| compound | space group | case | method | remark | result | measured |
|---|---|---|---|---|---|---|
| FrAu₃S₂ | C2/m | - | DFT (r2SCAN) | - | atomic volume 30.9 Å^3/atom | - |
| YPdCu₂ | Fm-3m | - | DFT (r2SCAN) | - | E_f -0.32 eV/atom | - |
| BaCO₃ | R3m | +1% (0001) biaxial strain | MACE-MPA-0+D3(BJ) (machine-learned potential) | - | E(ε) − E(0) 1.014 meV per atom; mean biaxial stress (tension positive) 1.039 GPa | - |
| Hf₂ZrCN₂ | P3m1 | - | OFR2 | - | E_f -1.73 eV/atom | - |
| CaPb₂Br₂Cl₄ | Cm | - | vdW-DF-C09 | - | Debye temperature ΘD from the average sound velocity 152.6 K | - |
| NbCuCo₄ | F-43m | - | DFT (PBEsol) | without LO-TO splitting | ω_max(Γ) 426 1/cm | - |
| VB₃ | R-3m | - | DFT (PBEsol) | - | electrical resistivity at 300 K 23.2 μΩ-cm | - |
| WRuNi₂ | I4/mmm | - | MACE-MPA-0 (machine-learned potential) | - | atomic volume 12.7 Å^3/atom | - |
| MgRhZn | Pm | - | vdW-DF2 | - | near-Fermi-level density of states (DOS, window half-width ≈ 0.2 eV) 0.341 states/eV per atom | - |
| rh-In₂O₃ | - | -0.75% (11-20) biaxial strain | hybrid DFT (HSE06) | - | computed min. direct gap 2.774 eV | unstrained In2O3 (cubic, Ia-3): band gap 2.8 eV (direct) |
| TaNb₂W₂Ru | Cmmm | - | hybrid DFT (HSE06) | - | lowest zone-center optical phonon frequency (negative if imaginary) 60.69 1/cm | - |
| NaTlSe₂ | P-6m2 | - | DFT (PBEsol) | without LO-TO splitting | ω_max(Γ) 197 1/cm | - |
| MgNb₂O₆ | Amm2 | - | MACE-MPA-0 (machine-learned potential) | - | lowest zone-center optical phonon frequency (negative if imaginary) 71.51 1/cm | - |
| Ti2CoIr3 | R-3m | - | DFT (PBEsol) | - | c33 451.2 GPa; c44 103.1 GPa; Poisson's ratio (Voigt–Reuss–Hill average) 0.295; longitudinal sound velocity vl (polycrystalline) 5.566 km/s; aggregate shear-wave velocity VS 3.001 km/s; Debye temperature ΘD from the average sound velocity 408.9 K | - |
| Zr₂AgIn | Pmmm | - | hybrid DFT (HSE06) | - | computed energy gap 0.00 eV | - |
| CsMg4PAs2 | P4/mmm | -1% biaxial strain in the (100) plane | vdW-DF3-opt1 | - | atomic volume 25.2 Å^3/atom | - |
| SnGe₂O₆ | P-31m | - | DFT (PBEsol) | doubtful | directional harmonic mean hole mass ⟨1/mh*⟩⁻¹ 2.380 m0 | - |
| In₅Al₂As₅P₂ | R3m | - | PET-MAD-S 1.6 (machine-learned potential) | - | E_f -0.42 eV/atom | - |
| chalcopyrite CuInS2 | I-42d | - | PET-OMAD-S (machine-learned potential) | without LO-TO splitting | ω_max(Γ) 314 1/cm | highest zone-centre phonon 328 cm⁻¹ (infrared spectroscopy) |
| CuTiP2 | P4/nmm | - | MS-B86bl | doubtful: the average over energy may be far from the value at the Fermi level itself, and can even change the other way | near-Fermi-level density of states (DOS, window half-width ≈ 0.2 eV) 0.343 states/eV per atom | - |
| Mn₂CoAl | F-43m | +1.5% (110) biaxial strain | DFT (r2SCAN) | - | perpendicular strain ε⊥ along the (110) normal -1.063 % | - |
| KTiF5 | Immm | - | BLYP+U | - | bulk modulus 27 GPa | - |
| GeSi₅C₅Sn | P3m1 | +0.8% (0001) biaxial strain | SCAN | - | computed energy gap 0.00 eV | - |
| chalcopyrite GaAs₀.₅P₀.₅ | - | - | SOGGA | - | computed energy gap 1.24 eV | GaAs0.5P0.5 (alloy, F-43m): band gap 2.0 eV (300 K) |